{"compound": "GaAl3O6", "space_group": "R3", "system": "neutral Al vacancy (site 2 of 3), 40-atom cell, from the pure elements", "method": "SevenNet-0 (machine-learned potential)", "energy of formation [eV]": 11.36}
{"compound": "Cu3Au-type Cu3Pd", "method": "DFT-PBEsol", "electronic DOS in a window of about ±0.4 eV centered on the Fermi energy [states/eV per atom]": 0.368, "alloy formation energy referenced to the Fm-3m phases of palladium and copper [meV atom⁻¹]": -98.10}
{"compound": "RuRh intermetallic", "space_group": "R-3m, No. 166", "system": "neutral vacancy on the rhodium sublattice, 32-atom cell", "method": "DFT-PBE", "average outward movement of the atoms coordinating the defect site [Å]": -0.024, "maximum change in position of a host atom [Å]": 0.030}
{"compound": "rock-salt SrSe", "space_group": "Fm-3m", "method": "DFT-PBE", "static dielectric constant": 11.9, "expt.": "static permittivity 8.5"}
{"compound": "HgMg2ZnS2Te2", "space_group": "P1, No. 1", "method": "DFT-PBEsol", "average volume per atom [Å^3/atom]": 26.9}
{"compound": "AgCuAl2", "space_group": "R3m", "system": "(11-20) surface, 5.8 Å film", "method": "vdW-DF", "remark": "doubtful: it includes the strain energy of another functional's geometry", "surface energy per unit area [J/m²]": 0.92}
{"compound": "RuRhCo2 intermetallic", "space_group": "P4/mmm, No. 123", "method": "optB88-vdW", "remark": "doubtful: it includes the strain energy of another functional's geometry", "formation energy [eV/atom]": 0.11}
{"compound": "yttrium scandium indium nitride (YScInN3)", "space_group": "Imm2, No. 44", "method": "MACE-MPA-0+D3(BJ) (machine-learned potential)", "formation energy [eV/atom]": -1.25}